## Au3Cu [No. 59]
r2SCAN meta-GGA results
volume: 16 Å3/atom
experiment: Au3Cu (Pm-3m): volume = 15.58 Å³/atom (diffraction)

## As4GeS8 [No. 216], at 4.5 GPa
HSE06 hybrid DFT results
volume: 21 Å3/atom

## In3Al3P4As2 [No. 156], +3% biaxial strain in the (0001) plane
PET-OMat-S (machine-learned potential) results
volume: 26 Å3/atom

## Co2PdNi6 [C2/m]
EAM (force field) results
volume: 11 Å3/atom

## monoclinic barium bismuthate [No. 12], +3% uniaxial strain along [001]
DFT-LDA results
volume: 16 Å3/atom
experiment: unstrained BaBiO3 (C2/m): volume = 16.51 Å³/atom (diffraction)

## La3In3ZrTe8 [No. 166]
PET-OMAD-S (machine-learned potential) results
volume: 35 Å3/atom

## CoNiCu4Al4 [Cm]
PET-OMat-S (machine-learned potential) results
volume: 13 Å3/atom

## PtCd8 [No. 139]
DFT-LDA results
volume: 19 Å3/atom

## MgGa2SSe3 [P1]
HSE06 hybrid DFT results
volume: 25 Å3/atom

## Mo2V2C3 [No. 160], at 4 GPa
r2SCAN meta-GGA results
volume: 10 Å3/atom

## Hg3Zn2S5 [No. 119], -0.5% uniaxial strain along [001]
r2SCAN meta-GGA results
volume: 23 Å3/atom

## PuGa2 [No. 191]
r2SCAN meta-GGA results
volume: 20 Å3/atom

## metacinnabar (mercury sulfide), -0.75% biaxial strain in the (001) plane
MS1 results
volume: 26 Å3/atom
experiment: unstrained HgS (F-43m): volume = 25.05 Å³/atom (diffraction)

## chalcopyrite copper indium telluride, -1.5% uniaxial strain along [001]
DFT (PBEsol) results
volume: 29 Å3/atom
experiment: unstrained CuInTe2 (I-42d): volume = 29.33 Å³/atom (diffraction)

## C5H4N2O2 [No. 11]
r2SCAN+D3(BJ) results
volume: 10 Å3/atom
experiment: volume = 10.17 Å³/atom (293 K, diffraction)

## CaF2 [Fm-3m], +1% uniaxial strain along [111]
HSE06 hybrid DFT results
volume: 14 Å3/atom
experiment: unstrained CaF2 (Fm-3m): volume = 13.50 Å³/atom (100 K, diffraction)